- Li2HfMoO6 (space group C2): HSE06@PBE calculated band-gap energy 4.5 eV
- Mn<sub>3</sub>Pd<sub>3</sub>Si<sub>2</sub>Ge (space group P-6): WC calculated band-gap energy 0.0 eV
- Ca3NSb (space group Pm-3m): HSE06+D3(BJ) calculated band-gap energy 1.1 eV
- Ga<sub>3</sub>P<sub>2</sub>As (space group P3m1), (11-20) slab, film thickness 7.8 Å: WC calculated band-gap energy 1.1 eV
- Mg<sub>2</sub>Zn<sub>2</sub>S<sub>3</sub>Se (space group P3m1): PBE0@PBE calculated band-gap energy 3.8 eV
- TiSiO4 (space group Pmc21): hybrid DFT (HSE06) calculated band-gap energy 5.4 eV
- CuNi<sub>3</sub>Sn<sub>2</sub>, film, in (001) orientation,, thickness ≈ 13 Å, indexed as {001} in the underlying tetragonal cell, In substituted for the outermost Sn: DFT-LDA calculated band-gap energy 0.0 eV
- Co<sub>4</sub>Sb<sub>3</sub>AsS<sub>4</sub> (space group R3): MS2 calculated band-gap energy 0.9 eV
- Gd<sub>4</sub>Lu<sub>3</sub>ScO<sub>12</sub> (space group P-1): DFT (PBE) (remark: doubtful) calculated band-gap energy 2.9 eV
- demicheleite-(I) (BiSI): HSE06+D3(BJ) calculated band-gap energy 2.6 eV; vs experimental value: optical gap 1.58 eV (light polarised E perpendicular to c)
- half-Heusler LiMgP: HSE06@PBE calculated band-gap energy 2.2 eV; vs experimental value: optical gap 2.43 eV (taken as a direct gap, at an unstated temperature)
- LaCeNi<sub>5</sub>Cu<sub>5</sub> (space group Amm2): DFT (PBE) calculated band-gap energy 0.0 eV